Task: estimate the GGA-PBEsol result for CaMg2Ga4 (space group I4/mmm).
Answer: formation energy -0.26 eV/atom

Q: What does HSE06 give for CaAgO2 (space group P4/mmm) (remark: without LO-TO splitting)?
A: The ω_max(Γ) is 626 1/cm.

Q: What does r²SCAN give for CSi11 (space group P-4m2) (remark: without LO-TO splitting)?
A: The ω_max(Γ) is 573 1/cm.

Task: estimate the GGA-PBEsol result for Sr5Se4Te (space group Immm) ([001] axis strained by +3.6%, remaining dimensions unchanged).
Answer: minimum optical phonon frequency ω_min at the Γ point (imaginary modes negative) 56.78 1/cm, ⟨ε∞⟩ 5.499 and zero-frequency electronic refractive index (directional average) 2.345

Task: estimate the GGA-PBEsol result for Pb5SnS5Se (space group P3m1) (+3.6% biaxial strain parallel to (0001)) (remark: without LO-TO splitting).
Answer: ω_max(Γ) 220 1/cm

Q: What does r²SCAN give for TiCu (space group Cmmm)?
A: The mean atomic volume is 14.0 Å3/atom.
In experiments on TiCu (P4/mmm), the volume is 14.08 Å³/atom (diffraction).

Q: What does r²SCAN give for BaAlSnH (space group P3m1)?
A: The formation energy is -0.62 eV/atom.

Task: estimate the r²SCAN result for CuAl (space group Pm-3m) (ε_biax = +2.4% in the (001) plane, all other strains zero) (remark: doubtful).
Answer: E_strain 10.71 meV atom⁻¹

Q: What does TM give for cubic lanthanum iron oxide?
A: The near-Fermi-level density of states (DOS, window half-width ≈ 0.2 eV) is 0.526 states/eV per atom, the spin polarization near EF is -66.03 % and the highest spin magnetic moment among all atomic sites is 2.473 μ_B.
In experiments on LaFeO3 (Pnma), the ordered moment is 4 μB (for Fe, 290 K, neutron powder diffraction).

Task: estimate the r²SCAN result for BaLaIr2Ge6 (space group Amm2).
Answer: mean atomic volume 20.6 Å3/atom

Q: What does r²SCAN give for CoNi2RhAl4 (space group Pmmm)?
A: The room-temperature resistivity is 10.3 μΩ·cm.

Q: What does GGA-PBEsol give for Ba3CaIr2Ag2N2 (space group Fmmm)?
A: The mean atomic volume is 23.1 Å3/atom.

Task: estimate the GGA-PBEsol result for MgZn4SeTe4 (space group Imm2) (-2.4% uniaxial strain along [001]) (remark: doubtful).
Answer: low-frequency dielectric constant 10.7

Task: estimate the r²SCAN result for strontium dioxide (SrO2) (space group C2/c) (-1.5% biaxial strain parallel to (001)).
Answer: theoretical min. direct gap 3.876 eV

Task: estimate the r²SCAN result for Hf4RhIn (space group P4/mmm).
Answer: formation energy -0.44 eV/atom

Q: What does AM05 give for Nb2GaSb3 (space group P-4m2) (remark: doubtful: it includes the strain energy of another functional's geometry)?
A: The formation energy is -0.32 eV/atom.

Q: What does PET-OMat-S (machine-learned potential) give for Na2AlGaS4 (space group I-4)?
A: The formation energy is -1.10 eV/atom.

Q: What does HLE16 give for BaGe2O3 (space group Imma)?
A: The directional harmonic mean hole mass ⟨1/mh*⟩⁻¹ is 0.789 mₑ.

Q: What does TASK give for CaHAs (space group Pnma)?
A: The directional harmonic mean hole mass ⟨1/mh*⟩⁻¹ is 0.359 mₑ.

Task: estimate the WC result for CoNi2 (space group Fmmm).
Answer: near-Fermi-level density of states (DOS, window half-width ≈ 0.4 eV) 1.186 states/eV per atom, spin polarization near EF -63.70 % and highest spin magnetic moment among all atomic sites 1.725 μ_B

Task: estimate the r²SCAN result for RhCuGa2 (space group I-4m2).
Answer: formation energy -0.40 eV/atom

Q: What does r2SCAN+SOC give for La3ScS4 (space group Cmmm)?
A: The near-Fermi-level density of states (DOS, window half-width ≈ 0.2 eV) is 0.528 states/eV per atom.

Q: What does HSE06 give for zirconium(III) nitride (ZrN) (space group P-62m)?
A: The formation energy is -1.51 eV/atom.
Experiment gives ZrN (B1, Fm-3m) a formation enthalpy of -368.4 kJ/mol.

Task: estimate the MS-PBEl result for NbMoCu2Al4 (space group P-4m2).
Answer: mean atomic volume 14.7 Å3/atom